| Crystal | Symmetry | System | Method | Result | experiment |
|---|---|---|---|---|---|
| monoclinic InAg<sub>2</sub> | No. 8 | -1.2% biaxial strain in the (001) plane | PBE | mean atomic volume 19.5 Å^3/atom | - |
| wurtzite MgO | No. 186 | +3% biaxial strain in the (11-20) plane | PBEsol | ε(0) 6.2 | unstrained MgO (Fm-3m): static permittivity = 9.83 (low frequency) |
| orthorhombic ordered LiBiSe<sub>1.5</sub>S<sub>0.5</sub> | No. 44 | - | PBE | hole effective mass (harmonic mean over directions) 0.142 m₀ | - |
| trigonal MoNbN<sub>2</sub> | No. 156 | at 8 GPa | PBEsol | electronic DOS in a window of about ±0.2 eV centered on the Fermi energy 0.621 states/eV per atom | - |
| rhombohedral ordered Ga<sub>1.5</sub>Al<sub>0.5</sub>O<sub>3</sub> | No. 146 | -1.5% biaxial strain in the (0001) plane | PET-OMAD-S (machine-learned potential) | mean atomic volume 9.2 Å^3/atom | - |
| monoclinic Mo<sub>5</sub>TaN<sub>6</sub> | No. 12 | at 4 GPa | PBE | mean atomic volume 10.1 Å^3/atom | - |
| tetragonal HfO<sub>2</sub> | No. 137 | - | HSE06 | calculated band gap 6.30 eV | HfO2 (phase not stated): band gap = 5.6 eV |
| CaC2-type YC<sub>2</sub> | - | +2% biaxial strain in the (100) plane | MACE-MPA-0 (machine-learned potential) | energy difference ΔE with respect to the unstrained lattice 10.30 meV per atom; average in-plane stress (σ<sub>xx</sub> + σ<sub>yy</sub>)/2 (tensile > 0) 5.639 GPa | - |
| rhombohedral ordered CdSe<sub>0.5</sub>Te<sub>0.5</sub> | No. 160 | - | r2SCAN+rVV10 | mean atomic volume 31.4 Å^3/atom | - |
| rhombohedral FeBiO<sub>3</sub> | - | -1% uniaxial strain along [0001] | MACE-MPA-0 (machine-learned potential) | mean atomic volume 13.0 Å^3/atom | unstrained FeBiO3 (R3c): volume = 12.47 Å³/atom (295 K, diffraction) |
| FeCoNi | I4mm | at 12 GPa | MACE-MPA-0 (machine-learned potential) | mean atomic volume 10.6 Å^3/atom | - |
| cubic CuRu | No. 221 | at 12 GPa | PBEsol | electronic DOS in a window of about ±0.2 eV centered on the Fermi energy 1.093 states/eV per atom; average Fermi velocity 4.177 10⁵ m/s | - |
| hexagonal ordered In<sub>0.5</sub>Ga<sub>0.5</sub>Te | No. 187 | - | LDA | enthalpy of formation -0.31 eV atom⁻¹ | - |
| Li4Pd3AuPb4 | C222 | - | PBEsol | D<sub>calc</sub> 9.330 g/cm³; ⟨d<sub>NN</sub>⟩ 2.790 angstrom; a-axis lattice constant 9.129 angstrom; b 9.544 angstrom; unit-cell edge length c 5.609 angstrom; mean distance between the lithium site and the 15 closest atoms 3.270 angstrom | - |
| tetragonal AlLaSi | No. 109 | +2.4% biaxial strain in the (001) plane | SevenNet-0 (machine-learned potential) | mean atomic volume 23.5 Å^3/atom | - |
| B2 CdSc | - | - | PBEsol | mean atomic volume 21.2 Å^3/atom | - |